First-principles data

We ran PBEsol on tetragonal Si3C (P-4m2) (+3.6% biaxial strain in the (001) plane, other dimensions held) and found that its mean density of states in a window of roughly ±0.2 eV centred on EF is 0.093 states/eV per atom, its strain energy per atom is 31.56 meV atom⁻¹ and its average in-plane stress (tensile positive) is 9.051 GPa.
When tetragonal intermetallic Al2Au (I4/mcm) is calculated with EAM (force field), the volume per atom is 18.7 Å³/atom. Measurements on Al2Au (Fm-3m) find a volume of 18.00 Å³/atom (diffraction).
We ran LDA on monoclinic CoPt3SiGe3 (Pm) and found that its mean density of states in a window of roughly ±0.2 eV centred on EF is 0.317 states/eV per atom.
We ran r2SCAN on orthorhombic intermetallic PtCu (Cmmm) (at 12 GPa) and found that its volume per atom is 13.2 Å³/atom.
We ran PBE on R-manganese dioxide (+3% biaxial strain in the (001) plane, other dimensions held) and found that its magnetic moment is 0.00 Bohr magnetons per atom.
When tetragonal zirconium tantalum silicide ZrTaSi2 (P4/mmm) is calculated with r2SCAN+rVV10, the mean density of states in a window of roughly ±0.2 eV centred on EF is 0.482 states/eV per atom and the average Fermi velocity is 5.041 10⁵ m/s.
We ran PBE on tetragonal intermetallic TaMoCo6 (P4/mmm) and found that its volume per atom is 11.8 Å³/atom.
We ran LDA on trigonal silver copper iodide AgCuI2 (P3m1) and found that its volume per atom is 29.1 Å³/atom.
When trigonal cadmium mercury telluride CdHgTe2 (P3m1) is calculated with r2SCAN, the calculated smallest valence-to-conduction band gap at the same k-point is 0.227 eV.
We ran HSE06@PBE on Ca3PCl3 (Pm-3m) and found that its calculated E_gap is 2.86 eV.
When monoclinic ZrO2 (P21/c) is calculated with PBE, the ΔHf is -3.58 eV atom⁻¹. As measured, it has a formation enthalpy of -263.1 kcal/mol (monoclinic, 298 K).
When monoclinic hafnium zirconium titanium oxide HfZr2TiO8 (Cm) (at 8 GPa) is calculated with PBE, the electron effective mass is 0.91 m₀.
When monoclinic HfSn2S3Se3 (Cm) is calculated with GLLB-SC, the calculated smallest valence-to-conduction band gap at the same k-point is 1.528 eV.
We ran PBEsol on orthorhombic titanium iridium oxide TiIr3O8 (Cmmm) (-2% uniaxial strain along [001]) and found that its strain energy per atom is 4.530 meV atom⁻¹ and its uniaxial stress σ (positive in tension) is -6.595 GPa.
When rhombohedral niobium tantalum sulfide NbTaS4 (R3m) (at 1.5 GPa) is calculated with LDA, the mean density of states in a window of roughly ±0.2 eV centred on EF is 0.798 states/eV per atom.
We ran LDA on silicon-I and found that its ν (Hill average) is 0.223, its Vickers hardness predicted by an empirical model is 9.944 GPa, its longitudinal sound speed in the polycrystalline material is 8.800 km s⁻¹, its transverse wave speed cT in a polycrystalline solid is 5.256 km s⁻¹ and its Debye temperature derived from elastic moduli is 642.7 K. In experiments on it, the Poisson's ratio is 0.23 (polycrystal), the Vickers hardness is 1100 kgf/mm², the longitudinal speed of sound is 9101 m/s, the transverse speed of sound is 5420 m/s (average value) and the Debye temperature is 645 K (diamond, 300 K).